Calculated properties

1. C1b MnPtSn: LDA V/N 18.4 Å³ per atom; vs observed: volume 20.47 Å³/atom (diffraction)
2. orthorhombic Cs2AgVS4 (space group #70): PBE+U V/N 32.9 Å³ per atom; vs observed: volume 30.87 Å³/atom (diffraction)
3. C15 YFe2: PBE+D3 V/N 15.3 Å³ per atom
4. monoclinic Tl2CeP2S7 (space group #14): LDA V/N 23.1 Å³ per atom; vs observed: volume 25.06 Å³/atom (175 K, diffraction)
5. α-Sr3(PO4)2 (space group R-3m): AM05 V/N 12.8 Å³ per atom; vs observed: volume 12.76 Å³/atom (diffraction)
6. orthorhombic Ba2BiFeS5 (space group #62): AM05 V/N 25.9 Å³ per atom; vs observed: volume 26.52 Å³/atom (293 K, diffraction)
7. β-CdP2: r²SCAN V/N 23.4 Å³ per atom; vs observed: volume 23.04 Å³/atom (diffraction)
8. half-Heusler DyNiSb: optB86b-vdW V/N 20.9 Å³ per atom; vs observed: volume 20.92 Å³/atom (diffraction)